Calculated properties

r2SCAN run on AgNi2IO6 [R3], +2% (0001) biaxial strain (remark: not the ground state) finished: volume = 11.8 Å³/atom
PET-OMat-S+D3(BJ) (machine-learned potential) run on KTlCdSiS4 [I222] finished: energy of formation = -0.88 eV/atom
r2SCAN run on Ga4SnSb2Te [Cm] finished: density = 5.399 g/cm³, mean distance to the nearest neighbour = 2.638 Å, lattice constant a = 12.37 Å, lattice constant b = 8.751 Å, lattice constant c = 14.48 Å, β of the conventional cell = 115.2 °
WC run on Cu3Au-type HfIr3, at a pressure of 2 GPa finished: density of states within about 0.2 eV of the Fermi level = 0.702 states/eV per atom, mean Fermi velocity = 4.998 10⁵ m/s
PET-MAD-S 1.6+D3(BJ) (machine-learned potential) run on LuInCl6 [C2/m] finished: shear modulus (Hill average) = 7.93 GPa, Young's modulus (Hill average) = 20.14 GPa, highest zone-centre vibration of the computed cell = 278.8 cm⁻¹, energy relative to the C2/c order = 0.124 meV/atom, Poisson's ratio (Hill average) = 0.270
r2SCAN run on AgH2OCl [Pmma], +2% (001) biaxial strain (remark: doubtful) finished: hole mass (harmonic mean over directions) = 1.053 m_e
r2SCAN run on TiCu7 [Fm-3m] finished: density of states within about 0.2 eV of the Fermi level = 0.672 states/eV per atom, spin polarisation near the Fermi level = 56.99 %, largest spin moment on one atom = 0.730 μB
PET-OMAD-S (machine-learned potential) run on Sn2Ge2C3 [R3m] finished: energy of formation = 0.79 eV/atom
SCAN run on D0a NbPt3 finished: density of states within about 0.2 eV of the Fermi level = 0.580 states/eV per atom
rVV10 run on Ti2VReS8 [Imm2] finished: volume = 18.7 Å³/atom
v2-sregTM run on BaSrZrMnO6 [F-43m], spins up-up-down finished: largest spin moment on one atom = 2.627 μB
r2SCAN run on HfAg5 [P4/mmm] (remark: doubtful) finished: extinction coefficient at 589 nm = 3.976
SevenNet-0+D3(BJ) (machine-learned potential) run on C7H7IO4 [P-1] (remark: doubtful: it relaxed to a cell whose proportions differ from the given one's by over 8%) finished: energy of formation = -0.56 eV/atom
PET-OMat-S (machine-learned potential) run on Ta8Re [I4/mmm] finished: shear modulus (Hill average) = 50.12 GPa, Young's modulus (Hill average) = 138.9 GPa, elastic constant C11 = 267.5 GPa, elastic constant C12 = 164.1 GPa, elastic constant C13 = 169.8 GPa, elastic constant C33 = 280.4 GPa
r2SCAN run on MnPd2Zn [Fm-3m] finished: density of states within about 0.2 eV of the Fermi level = 0.494 states/eV per atom, mean Fermi velocity = 6.069 10⁵ m/s, spin polarisation near the Fermi level = -32.53 %, largest spin moment on one atom = 4.041 μB
PBEsol run on Na2AuCoO4 [Pm] (remark: doubtful) finished: hole mass (harmonic mean over directions) = 4.242 m_e
r2SCAN run on V2Ti3Si4 [P21/c], +1.5% (001) biaxial strain finished: lattice constant a = 6.668 Å, lattice constant b = 6.694 Å, lattice constant c = 6.295 Å, density = 4.492 g/cm³, mean distance to the nearest neighbour = 2.476 Å, shortest distance from V to its first shell of neighbours = 2.569 Å
PBEsol run on Ru9Mo [P-6m2] finished: volume = 13.5 Å³/atom
r²SCAN+rVV10 run on CIn4Cl6O [R3m] finished: volume = 29.5 Å³/atom
PET-OMat-S (machine-learned potential) run on wurtzite AlSb [P63mc] finished: transverse speed of sound in a polycrystal = 2.625 km/s, elastic Debye temperature = 278.5 K; vs measured: AlSb (F-43m): transverse speed of sound 2.84 km/s; AlSb (zincblende, F-43m): Debye temperature 292 K (300 K)
HSE03 run on Cd2N [Pbcn] finished: density of states within about 0.4 eV of the Fermi level = 0.298 states/eV per atom
r²SCAN-L run on Ba5V5O14 [P-3m1] finished: net moment = 0.29 μB/atom
PBEsol run on SrCu4Sb4 [I4/m] finished: density of states within about 0.2 eV of the Fermi level = 0.310 states/eV per atom, shear modulus (Hill average) = 17.21 GPa, Young's modulus (Hill average) = 46.91 GPa, elastic constant C11 = 88.14 GPa, elastic constant C12 = 25.52 GPa, elastic constant C13 = 46.74 GPa
OFR2 run on ScSb [P63/mmc] finished: energy of formation = -1.05 eV/atom; vs measured: ScSb (Fm-3m): formation enthalpy -224 kJ/mol (298 K, direct synthesis calorimetry)
r2SCAN run on Ba2IrCuIn4 [Amm2] finished: energy of formation = -0.45 eV/atom
MACE-MPA-0 (machine-learned potential) run on Re4Fe2PdNi3 [P4mm] finished: elastic constant C11 = 213.2 GPa, elastic constant C12 = 278.8 GPa, elastic constant C13 = 217.6 GPa, elastic constant C33 = 330.5 GPa, elastic constant C44 = 133.0 GPa
PBEsol run on Sn4Se3Te, freestanding sheet, ε_biax = +2.25% in plane (remark: doubtful) finished: hole mass (harmonic mean over directions) = 0.121 m_e
PBEsol run on YHfTi2N4 [P2/m] finished: volume = 10.9 Å³/atom
LDA run on C4H12Br4CuN2 [C2/c] finished: volume = 11.2 Å³/atom
r2SCAN run on Al7PAs2Sb4 [R3m], at a pressure of 6 GPa finished: mean electron mass = 0.34 m_e
HSE06 run on Cd2GaBiO6 [R3] finished: lattice constant a = 5.504 Å, lattice constant c = 13.95 Å, density = 8.159 g/cm³, mean distance to the nearest neighbour = 2.057 Å
PET-OMat-S (machine-learned potential) run on Co3GaAl2In [C2/m], -1.5% (001) biaxial strain finished: energy relative to the unstrained cell = 5.567 meV/atom, mean in-plane stress, positive in tension = -4.396 GPa